LDA+SOC gives Cu₃Pt (Pm3̄m) an enthalpy of formation of -0.12 eV/atom. As measured, it has a formation enthalpy of -43.2 kJ/mol. SCAN predicts that rutile HfO₂ (remark: doubtful: it includes the strain energy of another functional's geometry) has an enthalpy of formation of -3.88 eV/atom. Experimentally, HfO2 (monoclinic, P21/c) has a formation enthalpy of -1144.7 kJ/mol (298 K). PBEsol gives Na2TiCl6 (Fm-3m) an enthalpy of formation of -1.66 eV/atom. PBEsol gives WHfO₅ (Pm) an enthalpy of formation of -2.70 eV/atom.